DFT results

At the TPSS level, TaZnNa2O4 [P-6m2] (remark: doubtful) shows an electronic density of states near the Fermi level (within about 0.4 eV) of 0.119 states/eV per atom.
According to GGA-PBEsol, Al substituting for Ru in Ru [Fm-3m] (1 in 27) (remark: doubtful: it includes the strain energy of another functional's geometry) has a ΔE_sub of -0.90 eV.
At the GGA-PBEsol level, a (001)-oriented surface of FeB [Cmcm] (8.9-Å-thick slab) shows a magnetization M of 0.65 μB/atom.
At the GGA-PBE level, a germanium dopant on an arsenic site (Ge_As) in a sheet of TaAsBr (x_Ge = 14.3%) (remark: doubtful) shows a workfunction of 3.73 eV.
At the GGA-PBE level, MnNb2 [P-3m1] shows a c13 of 161.0 GPa, a c33 of 220.1 GPa, a c44 of 89.07 GPa, a Poisson's ratio (Voigt–Reuss–Hill average) of 0.348, a longitudinal sound speed in the polycrystalline material of 5.693 km/s and a vt (polycrystal) of 2.749 km/s.
At the GGA-PBE level, Si3Ge [P-4m2] shows a density ρ of 3.061 g/cm3, a mean NN distance of 2.390 Å, an average bond length from Si to its 4 closest atoms of 2.393 Å and an average bond length from Ge to its 4 closest atoms of 2.420 Å.
At the GGA-PBEsol level, MgAl3 [Cmmm] (remark: doubtful) shows an electronic density of states near the Fermi level (within about 0.4 eV) of 0.357 states/eV per atom.
At the GGA-PBEsol level, a silver dopant on a mercury site (Ag_Hg) (next to 3 Sb) in BiHg2K2Sb [P-6m2] (1 in every 8 substituted) (remark: doubtful: the moment doesn't fit the electron count, so bands are partly filled on this k-mesh) shows a calculated gap between the highest occupied and lowest unoccupied levels of 0.000 eV.
At the GGA-PBEsol level, a neutral Si vacancy (site 4 of 5) in Sn3Ge4Si5 [P3m1] (36-atom cell) shows a largest local spin magnetic moment μ_spin of 0.011 μ_B.
According to GGA-PBE, a (010)-oriented surface of MoWTa2Si8 [Cmm2] (4.0-Å-thick slab) has a mean NN distance of 2.512 Å, a film thickness measured between the outermost atomic centers of 2.504 Å and a shortest nearest-neighbor distance of 2.467 Å.
At the PET-OMat-S (machine-learned potential) level, a neutral selenium self-interstitial (Se_i) in zinc blende CdSe (supercell of 32 atoms, under cadmium-rich conditions) shows a ΔEf of 2.74 eV.
At the PBE+D3(BJ) level, a sheet of In3GaSe3S [Pm] (1 layer) shows a formation energy from the elements of -0.45 eV atom⁻¹.
At the HSEsol level, InAl3AsSb3 [R3m] shows a calculated Eg^dir of 1.346 eV.
At the r²SCAN level, Mo3CrN4 [P-3m1] (remark: doubtful) shows a formation energy from the elements of -0.50 eV atom⁻¹.
At the r2SCAN+D3(BJ)-ATM level, a phosphorus dopant on a tellurium site (P_Te) in Ga3InTeSe3 [P3m1] ((0001) biaxial strain ε∥ = -0.75% (ordered-cell indexing), 1 of 4 sublattice sites) (remark: doubtful) shows a ΔE_sub of 0.88 eV.
At the GGA-PBE level, Ga3PAs2 [P3m1] shows a volume of 23.0 Å3/atom.
At the SCAN level, a neutral Al vacancy in A15 Nb3Al [Pm-3n] (32-atom cell, Al-rich) (remark: doubtful: it includes the strain energy of another functional's geometry) shows a ΔEf of 4.12 eV.
According to GGA-PBE, the (100) surface of CdHg4Te5 [I-4m2] (7.1 Å film) has an electron affinity of 4.23 eV.
According to LDA, the (100) surface of PtNiSiGe [P21] (10.8 Å film) has a surface energy γ of 1.97 J m⁻².
At the LDA level, an isolated sheet of Sn3PbO4 [Amm2] (layer count 2) shows a conduction-band effective mass of 0.36 m₀.
According to rev-vdW-DF2, GeSb2SeTe3 [R3m] has a volume of 29.9 Å3/atom.
According to GGA-PBE, Ga substituting for Al in SrAl2Si2 [P-3m1] (1 in 12) has a ΔE_sub of 0.21 eV.
At the LDA level, an isolated sheet of Ga3Te2Se (remark: doubtful: it includes the strain energy of another functional's geometry) shows a formation energy from the elements of -0.33 eV atom⁻¹.
According to vdW-DF-C09, a (100)-oriented surface of CuLaOSe [P4/nmm] (4.0-Å-thick slab) has a calculated Eg^dir of 1.451 eV. Experimentally, bulk CuLaOSe (P4/nmm) has a band gap of 2.8 eV (powder, diffuse reflectance absorption edge).